Computed values

Within GGA-PBEsol, FeCrGe (P6₃/mmc, No. 194) is found to have a ρ of 8.070 g/cc, a mean nearest-neighbour (NN) spacing of 2.427 angstrom, a lattice constant a of 4.161 angstrom, a c lattice constant of 4.954 angstrom and a ⟨d⟩ from the Cr site to its 11 NNs of 2.580 angstrom.
Within GGA-PBE, YInSiGeO7 (P1) is found to have a ρ of 4.707 g/cc, a mean nearest-neighbour (NN) spacing of 1.788 angstrom, a lattice constant a of 4.863 angstrom, a unit-cell parameter b of 5.618 angstrom, a c lattice constant of 5.690 angstrom and a ⟨d⟩ from the Y site to its 6 NNs of 2.292 angstrom.
Within GGA-PBE, Ta₅VC₂N₄ (Cm, No. 8) is found to have a ρ of 12.46 g/cc, a mean nearest-neighbour (NN) spacing of 2.055 angstrom, a lattice constant a of 10.43 angstrom, a unit-cell parameter b of 5.835 angstrom, a c lattice constant of 5.215 angstrom and a conventional unit cell angle β of 119.5 °.
Pb3ZnO4 (Cm) was studied in rev-vdW-DF2, where its ρ equals 8.268 g/cc, its mean nearest-neighbour (NN) spacing equals 2.245 angstrom, its lattice constant a equals 6.644 angstrom, its unit-cell parameter b equals 3.835 angstrom, its c lattice constant equals 23.79 angstrom and its conventional unit cell angle β equals 95.46 °.
YHg (Pm-3m, No. 221) was studied in GGA-PBEsol, where its ρ equals 9.754 g/cc, its mean nearest-neighbour (NN) spacing equals 3.175 angstrom, its lattice constant a equals 3.666 angstrom and its ⟨d⟩ from the Hg site to its 8 NNs equals 3.175 angstrom. Experiment gives it a = 3.677 Å (CsCl type).
silver selenogallate (P3m1, No. 156) was studied in GGA-PBEsol, where its ρ equals 5.592 g/cc, its mean nearest-neighbour (NN) spacing equals 2.439 angstrom, its lattice constant a equals 4.103 angstrom, its c lattice constant equals 6.835 angstrom and its ⟨d⟩ from the Ga site to its 4 NNs equals 2.509 angstrom. When AgGaSe2 (chalcopyrite, I-42d) is measured, the density is 5.84 g/cm³ (X-ray).
Within rev-vdW-DF2, trigonal GST147 is found to have a ρ of 6.339 g/cc, a mean nearest-neighbour (NN) spacing of 3.032 angstrom, a lattice constant a of 4.303 angstrom, a c lattice constant of 23.74 angstrom and a ⟨d⟩ from the Sb site to its 6 NNs of 3.106 angstrom. When it is measured, the density is 6.503 g/cm³ (trigonal, calculated from lattice parameters) and a = 4.21, c = 23.65 Å (hexagonal).
Within r²SCAN, ZrGe₂O₆ (C222, No. 21) is found to have a ρ of 3.167 g/cc, a mean nearest-neighbour (NN) spacing of 1.760 angstrom, a lattice constant a of 5.448 angstrom, a unit-cell parameter b of 10.24 angstrom, a c lattice constant of 6.249 angstrom and a ⟨d⟩ from the Zr site to its 4 NNs of 1.949 angstrom.
RuCoIrTiSi8 (Pmm2) was studied in GGA-PBEsol, where its ρ equals 6.052 g/cc, its mean nearest-neighbour (NN) spacing equals 2.396 angstrom, its lattice constant a equals 3.873 angstrom, its unit-cell parameter b equals 6.726 angstrom, its c lattice constant equals 6.580 angstrom and its ⟨d⟩ from the Ti site to its 8 NNs equals 2.641 angstrom.
Ca4ZnO5 (R-3m) was studied in GGA-PBEsol, where its ρ equals 3.988 g/cc, its mean nearest-neighbour (NN) spacing equals 2.322 angstrom, its lattice constant a equals 3.321 angstrom, its c lattice constant equals 39.98 angstrom and its ⟨d⟩ from the Ca site to its 6 NNs equals 2.363 angstrom.
Within GGA-PBE, KCdCO₃F (P-6m2, No. 187) is found to have a ρ of 3.720 g/cc, a mean nearest-neighbour (NN) spacing of 1.785 angstrom, a lattice constant a of 5.137 angstrom, a c lattice constant of 4.502 angstrom and a ⟨d⟩ from the Cd site to its 8 NNs of 2.494 angstrom. In experiments on KCdCO3F (P-6m2), a = 5.132, c = 4.432 Å (293 K, diffraction).
Within GGA-PBE, Ta₄WVC₆ (P3m1, No. 156) is found to have a ρ of 13.24 g/cc, a mean nearest-neighbour (NN) spacing of 2.196 angstrom, a lattice constant a of 3.132 angstrom, a c lattice constant of 15.21 angstrom and a ⟨d⟩ from the V site to its 6 NNs of 2.155 angstrom.